How well do first-principles methods describe Sn(CH3)2(SCN)2 (Pmmn)?

### Volume
| source | value | notes |
|---|---|---|
| HSE06+D3 | 14.17 Å³/atom | calculated |
| r2SCAN+rVV10 | 13.47 Å³/atom | calculated |
| SevenNet-0+D3(BJ) (machine-learned potential) | 12.98 Å³/atom | calculated |
| r2SCAN+D3(BJ) | 13.59 Å³/atom | calculated |
| r2SCAN+rVV10+SOC | 13.46 Å³/atom | calculated |
| rVV10 | 13.67 Å³/atom | calculated |
| expt. | 13.92 Å³/atom | 174 K, diffraction |